Computed values

Calculations on TaNbC2 (No. 187) with PBEsol yield a volume of 11 Å³ per atom. With r2SCAN, we obtain for Cd5BeS3Se3 (No. 156) a formation energy per atom of -0.8 eV per atom. Calculations on TaN (P63/mmc) (-4.5% biaxial strain in the (0001) plane) with r2SCAN (remark: without LO-TO splitting) yield a top zone-centre optical mode of 613 cm⁻¹. With PBE, we obtain for V2CO (No. 187) a formation energy per atom of -1.1 eV per atom. With LDA, we obtain for Sn3Ge4Si3 (No. 8) (remark: doubtful: it includes the strain energy of another functional's geometry) a formation energy per atom of 0.1 eV per atom. With MS2, we obtain for Mg2TlCd (No. 216) a formation energy per atom of 0.0 eV per atom. Calculations on Li2TaNbO6 (No. 146) (+3.6% [0001]/[1-100] shear strain) with PBEsol yield a calculated VBM–CBM gap of 4.0 eV. Calculations on Bi2Sb4Te9 (P-3m1) (-4.5% biaxial strain in the (0001) plane) with r²SCAN+D3(BJ) yield a strain component in the direction normal to (0001) of 4.940 %. With HSE06@PBE, we obtain for GaAl2P3 (No. 156) (at the lattice parameters of GaAl2As3) a calculated VBM–CBM gap of 2.2 eV. Calculations on LiHN2O6 (No. 155) with SevenNet-0 (machine-learned potential) (remark: doubtful: it includes the strain energy of another functional's geometry) yield a formation energy per atom of 0.9 eV per atom. With PBEsol, we obtain for BaNi2AsSb (No. 107) (remark: without LO-TO splitting) a top zone-centre optical mode of 237 cm⁻¹. Calculations on layered LiNbO2 with GLLB-SC yield a calculated VBM–CBM gap of 2.3 eV. Calculations on Cd2GeSiO6 (No. 146) (uniaxially strained by +1.6% along [0001]) with PBEsol yield a static εr of 14. Calculations on W4Mo (No. 12) (+2.4% (100) biaxial strain, out-of-plane dimension fixed) with PBE yield an average DOS within approximately ±0.2 eV of the Fermi level of 0.498 states/eV per atom, a strain-induced change in total energy of 37.30 meV per atom and an average in-plane normal stress (+ tensile, − compressive) of 14.72 GPa. With HSE06@PBE, we obtain for AgInAsCl (No. 156) ((0001)-plane biaxial strain: -2%) a calculated VBM–CBM gap of 1.0 eV. Experimentally, unstrained Si3N4 (P31c) has an optical gap of 5.6 eV (powder, diffuse reflectance edge). With PBE, we obtain for alpha-Si3N4 ((0001)-plane biaxial strain: -2.4%) a calculated VBM–CBM gap of 5.0 eV. With HSE06@PBE, we obtain for HfZrO4 (No. 115) (at 12 GPa) a calculated Eg^dir of 6.455 eV. Calculations on CrTaO4 (No. 65) ((001)-plane biaxial strain: -1%) with PBE yield a lowest q = 0 optical phonon frequency ν_opt (minus sign if imaginary) of 45.08 cm⁻¹. With AM05, we obtain for NaNiO2 (No. 14) ((001)-plane biaxial strain: +3%) a magnetic moment per atom of 0.2 μB/atom. Calculations on rhombohedral KNbO3 (R3m) (+2% biaxial strain in the (0001) plane, other dimensions held) with PBE yield a mean nearest-neighbour distance of 2.056 Å, a shortest O nearest-neighbour distance of 1.873 Å and a longest O bond length in the first coordination shell of 1.873 Å. With rev-vdW-DF2, we obtain for W2SSeTe2 (No. 156) (at 2 GPa) a calculated Eg^dir of 1.175 eV. With r2SCAN, we obtain for CaZrSi2 (No. 38) (at the lattice parameters of SrZrSi2) a DOS at the Fermi level of 0.419 states/eV per atom and a mean Fermi velocity ⟨vF⟩ of 4.765 10⁵ m/s. Calculations on Ta4WC5 (No. 166) with PBE yield a crystallographic density Dx of 14.54 g/cm^3, a mean nearest-neighbour distance of 2.221 Å, a lattice parameter a of 3.150 Å, a cell parameter along the c axis of 38.58 Å and a mean bond length between the Ta site and its 6 nearest neighbours of 2.234 Å. With PBEsol, we obtain for WMo2Si6 (No. 21) (remark: doubtful: it includes the strain energy of another functional's geometry) a formation energy per atom of -0.5 eV per atom.